Calculated properties

the Sr-Pd-Ag compound Sr3Pd2Ag4 (space group C2/m) was studied in DFT-r2SCAN, where its mean atomic volume equals 25.3 Å3/atom. Within r2SCAN+rVV10, La4As2S9 (space group Pbcn) is found to have a mean atomic volume of 25.1 Å3/atom. Within r2SCAN+rVV10, CsK2Sb2Br9 (space group P-3m1) is found to have a mean atomic volume of 35.6 Å3/atom. Within r2SCAN+rVV10, C2H8CoMoN2O4 (space group P21/c) is found to have a mean atomic volume of 9.1 Å3/atom. In the lab, it shows a volume of 9.64 Å³/atom (293 K, diffraction).